Simulation summary

Crystal  Symmetry  Case  observed  Theory  Remark  Result
Y₃Te₂S₂  P1̄, No. 2  -  -  GGA-PBEsol  doubtful: it relaxed to a cell whose proportions differ from the given one's by over 8%  electronic density of states near the Fermi level (within about 0.4 eV) 0.253 states/eV per atom
Ba₂Y₂Bi₂S  I4/mmm, No. 139  -  -  r2SCAN+SOC  doubtful: it includes the strain energy of another functional's geometry  formation enthalpy -1.38 eV per atom
TiNiGe  P6̄2m, No. 189  Zn atom occupying a Ni lattice site, 11.1% Zn doping  -  LDA  doubtful: the average over energy may be far from the value at the Fermi level itself, and can even change the other way  electronic density of states near the Fermi level (within about 0.4 eV) 0.711 states/eV per atom
Hf₂ZrS₄Se₂  Cm, No. 8  2D sheet, 2 monolayers  -  HISS+SOC  -  calculated smallest direct gap 1.915 eV; hole effective mass (harmonic mean over directions) 0.240 m₀
LaAgCu  -  (110) film, about 8 Å thick (on the ordered crystal's own axes), with Sc for the outermost La  -  r²SCAN  -  work function 3.01 eV
FeNi₂W  P4/mmm, No. 123  Mn atom occupying a Fe lattice site, 25% Mn doping  -  HSE12s  -  electronic density of states near the Fermi level (within about 0.4 eV) 0.508 states/eV per atom
SrYBS₄  P2₁/m, No. 11  Be atom occupying a B lattice site, sublattice concentration 1/4  -  GGA-PBEsol  -  energy of substitution -0.24 eV
Fe₃Co₂Ni  P4mm, No. 99  -  -  PET-OMat-S (machine-learned potential)  -  atomic volume 11.3 Å³/atom
VPtGa  I4mm, No. 107  neutral Pt antisite on the Ga site, periodic cell with 27 atoms  -  BEEF-vdW  -  electronic density of states near the Fermi level (within about 0.4 eV) 0.650 states/eV per atom
Rb₃K₂AuBi₂  R3̄m, No. 166  neutral Rb antisite on the Au site, periodic cell with 32 atoms  -  HSE  -  calculated widest band gap in the vicinity of the Fermi level 0.683 eV; calculated energy separation between the highest filled and lowest empty states 0.683 eV
ScPdCuSn  F-43m  (110) surface, 6.8 Å film  -  HSEsol  -  calculated electronic band gap 0.00 eV
Zn3Ta2O8  C2/c  H substituting for O (site 3 of 4), 1 in 16  undoped Zn3Ta2O8 (C2/c): band gap 4.5 eV (powder, UV-Vis diffuse reflectance)  GW (G0W0 from r2SCAN)  -  calculated widest band gap in the vicinity of the Fermi level 3.448 eV; calculated energy separation between the highest filled and lowest empty states 1.607 eV
Au₈ZnAl₂  P1̄, No. 2  (001) face, 6.6-Å-thick slab  -  HSE  doubtful: it includes the strain energy of another functional's geometry  surface energy σ 0.85 J/m2
TaCoSi  F-43m  Mo substituting for Ta, 1 in 8  -  PET-OMat-S (machine-learned potential)  -  energy of substitution 0.98 eV
Ti₃Ge₂  P4/mbm, No. 127  -  -  r²SCAN  -  formation enthalpy -0.71 eV per atom
Sc₄AsS₃  I4/mmm, No. 139  -  -  GGA-PBEsol  -  K_0 105 GPa